Crystal, Symmetry, Case, Method, Remark, Result, experiment
Al₂ScF₉, "P4/mmm, #123", -, DFT (PBEsol), -, hole effective mass (harmonic mean over directions) 2.724 m₀, -
LiNbO3-type magnesium metastannate, -, -1% uniaxial deformation along [0001], DFT (PBEsol), -, calculated band-gap energy 2.43 eV, "MgSnO3 (phase not stated): optical gap 3.38 eV (film, direct allowed, spray-deposited from 1:1 Mg:Sn solution, annealed at 500 C, Tauc plot)"
HfTiO4, P21, -, DFT (PBEsol), -, volume 10.5 A^3/atom, -
alpha-LiH2N, I-4, at 4 GPa, DFT (PBEsol), -, ε(0) 6.2, -
SnCd₂GeO₆, "R3, #146", -, DFT (PBE), -, a-axis length 5.388 Å; lattice parameter c 15.19 Å; D_calc 6.681 g/cc; mean nearest-neighbour (NN) spacing 2.021 Å; shortest Sn–neighbor distance in the first coordination shell 2.075 Å; maximum distance from Sn to its first-shell neighbors 2.129 Å, -
AlGaS₃, "Cm, #8", -, MACE-MPA-0 (machine-learned potential), -, lowest q = 0 optical phonon frequency ν_opt (minus sign if imaginary) 44.82 1/cm, -
MnCuSb, "I4̄m2, #119", under biaxial strain of -1% in the (001) plane, DFT (PBEsol), -, calculated band-gap energy 0.00 eV, "unstrained MnCuSb (F-43m): band gap 0 eV (a metal, no gap)"
LaTaO4, Cmmm, -, DFT (PBE), -, arithmetic mean of the Voigt and Reuss shear moduli 56.00 GPa; aggregate Young's modulus Y (VRH) 149.6 GPa, -
Ag₈YCs, "C2/m, #12", -, PET-OMat-S (machine-learned potential), -, volume 27.3 A^3/atom, -
BiTiBaNaO₆, "F4̄3m, #216", "uniaxial strain ∥ [001]: +2%, transverse dimensions constant", DFT (PBE), -, strain-induced change in total energy 3.855 meV/atom; applied uniaxial stress (σ > 0 for tension) 4.637 GPa, -
potassium chromate, "Cmcm, #63", -, r2SCAN meta-GGA, without LO-TO splitting, highest Γ-point phonon frequency 964 1/cm, -
sodium telluride, "P6₃/mmc, #194", -, HSE06 hybrid DFT, -, calculated smallest direct gap 1.671 eV, -
SnC3, P-4m2, -, BLYP, -, bulk modulus B 162 GPa, -
AgPtZr₂, "P4/mmm, #123", at the lattice parameters of Zr₂PtCu, PBEsol+SOC, -, DOS within ~0.2 eV of EF 0.940 states/eV per atom; average Fermi velocity 4.022 10⁵ m/s, -
Zn₆S₂Se₃Te, "Cm, #8", -1.2% uniaxial deformation along [010], PET-OMat-S (machine-learned potential), -, strain-induced change in total energy 0.792 meV/atom; applied uniaxial stress (σ > 0 for tension) -0.918 GPa, -
AgV₂F₈, "P2₁/c, #14", -, PBE+U, -, enthalpy of formation -2.73 eV/atom, -